Computed values

[HSE06] Ba2Ge3SiO10 (P21, no. 4), carriers: electrons: me* (HSE06, lightest direction) = 0.48 m_0, HSE06 electron effective mass along the heaviest direction = 0.51 m_0, assured electron DOS mass mde calculated with the HSE06 hybrid functional = 0.48 m_0, HSE06 Fermi surface complexity factor for electrons = 1, assured electron complexity factor (HSE06) = 1, minimum vertical separation between the two lowest conduction bands near the CBM (HSE06) = 0.65 eV
[r2SCAN] SiSF2 (Amm2, no. 38): magnetic moment = 0.00 Bohr magnetons per atom
[r2SCAN] Mg3Os2O8 (C2/m, no. 12): shear modulus of elasticity = 56 GPa, E-modulus = 149 GPa
[r2SCAN] NaCaPt6Au2B2 (P6/mmm, no. 191), (0001) surface: specific surface energy = 1.26 J/m^2
[a search for surface states (r2SCAN+rVV10)] Mg7AlSbTe7 (Pmm2), face: (1 4 2): calculated Eg(surface) = 1.81 eV
[r2SCAN] Rh2AgSn (Fm-3m): ρ = 11.32 g/cm3, cohesive energy per atom = 4.51 eV/atom, Fermi-level density of states = 0.403 per eV per atom
[r2SCAN] Ni2PtAl3 (Cmmm), (110) surface, no spin: specific surface energy = 1.89 J/m^2
[r2SCAN] BaInI3 (P63/m): atomic volume = 40.1 Å³/atom
[r2SCAN] Sc3SbS6 (C2/m, no. 12): K0 = 54 GPa
[r2SCAN] TiO2 (Pm-3m): atomic volume = 13.6 Å³/atom [experiment: TiO2 (P42/mnm): volume = 10.41 Å³/atom (diffraction)]
[PET-OMat corrected by r2SCAN, by classical dynamics at 300 K] Yb2HfTa2C5 (P2/m, no. 10), temperature: 1600: linear thermal expansion coefficient at 300 K from molecular dynamics with a DFT-corrected potential = 8.8 ppm/°C
[r2SCAN+rVV10] CaCu2S2 (P-3m1), (01-11) surface: valence band maximum below the vacuum level = 3.94 eV